First-principles data

r2SCAN meta-GGA gives In₂MgGe₂ (P3̄m1) a formation energy from the elements of 0.01 eV/atom.

In experiments on MgSiO3 (enstatite (orthorhombic), Pbca), the formation enthalpy is -1546.8 kJ/mol (298.15 K). r2SCAN meta-GGA predicts that magnesium metasilicate (P1̄) has a formation energy from the elements of -2.96 eV/atom.

r2SCAN meta-GGA predicts that Ni₄NaP₃ (P4/mmm) has a formation energy from the elements of -0.56 eV/atom.

As measured, HgS (P3221) has a formation enthalpy of -58.2 kJ/mol (298 K, tabulated standard enthalpy of formation). DFT (PBEsol) gives wurtzite mercury sulfide a formation energy from the elements of -0.18 eV/atom.

r2SCAN+U predicts that CrMnCsF₆ (Imma) has a formation energy from the elements of -3.09 eV/atom.

r2SCAN+rVV10 predicts that BiBaF₅ (P2₁/c) has a formation energy from the elements of -3.35 eV/atom.

r2SCAN meta-GGA gives BeNi₄Co (P4/mmm) a formation energy from the elements of -0.14 eV/atom.

r2SCAN meta-GGA gives Ni₁₂BaB₆ (R3̄m) a formation energy from the elements of -0.32 eV/atom.

HSE06 hybrid DFT gives Sr2Mn2O5 (Pbam) a formation energy from the elements of -2.41 eV/atom.

r2SCAN meta-GGA gives YZrGa3 (Cmcm) a formation energy from the elements of -0.73 eV/atom.

r2SCAN meta-GGA gives Ti₂MnS₆ (P3̄m1) a formation energy from the elements of -1.26 eV/atom.

r2SCAN meta-GGA predicts that Sc2InAl (Fm-3m) has a formation energy from the elements of -0.46 eV/atom.

In experiments on Be(OH)2 (P212121), the formation enthalpy is -904 kJ/mol (298 K). r2SCAN+rVV10 predicts that Be(OH)2 (P212121) has a formation energy from the elements of -1.86 eV/atom.

Experiment gives LiCl (Fm-3m) a formation enthalpy of -408.7 kJ/mol (298.15 K). r2SCAN meta-GGA predicts that B1 lithium chloride has a formation energy from the elements of -2.07 eV/atom.

r2SCAN+rVV10 gives BiInO2 (R-3m) (no spin) a formation energy from the elements of -1.19 eV/atom.

r2SCAN+U gives V₃BO₆ (Pnma) a formation energy from the elements of -2.58 eV/atom.

r2SCAN meta-GGA predicts that YRh4Ge6 (I-42m) has a formation energy from the elements of -0.60 eV/atom.

r2SCAN+rVV10 predicts that Ag2BeSiTe4 (I-4) has a formation energy from the elements of -0.17 eV/atom.

r2SCAN meta-GGA predicts that Sn₄Pd₁₅Mn (P4/mmm) has a formation energy from the elements of -0.46 eV/atom.

r2SCAN+rVV10 gives Pb₇GeTe₈ (Fm3̄m) a formation energy from the elements of -0.41 eV/atom.

DFT (PBEsol) gives Ti4Cr2Ge5 (Ibam) a formation energy from the elements of -0.56 eV/atom.

r2SCAN+rVV10 predicts that Bi₂AgPt (P3̄m1) has a formation energy from the elements of -0.14 eV/atom.

As measured, RuSc (Pm-3m) has a formation enthalpy of -89 kJ/mol, or -0.4612 eV/atom (powder, direct synthesis calorimetry). revTPSS predicts that CsCl-type RuSc has a formation energy from the elements of -0.48 eV/atom.

r2SCAN meta-GGA predicts that Ni₂SrP₄ (Fddd) has a formation energy from the elements of -0.73 eV/atom.

r2SCAN meta-GGA predicts that TiMoN2 (P63/mmc) has a formation energy from the elements of -1.04 eV/atom.

r2SCAN meta-GGA gives AlSbO₄·H₂O (P1̄) a formation energy from the elements of -1.73 eV/atom.

r2SCAN meta-GGA gives Mn₇SmO₁₂ (Im3̄) a formation energy from the elements of -2.31 eV/atom.

r2SCAN meta-GGA predicts that GaCr5Se8 (F-43m) has a formation energy from the elements of -0.81 eV/atom.

HSE06 hybrid DFT predicts that barium zirconium borate (R3̄c) has a formation energy from the elements of -3.07 eV/atom.

r2SCANh predicts that Zn₂CdO₃ (Cc) has a formation energy from the elements of -1.48 eV/atom.

r2SCAN meta-GGA predicts that BaB₂S₄ (Cc) has a formation energy from the elements of -1.15 eV/atom.

r2SCAN meta-GGA predicts that Cu₂Mg₂Ca (C2/m) has a formation energy from the elements of -0.08 eV/atom.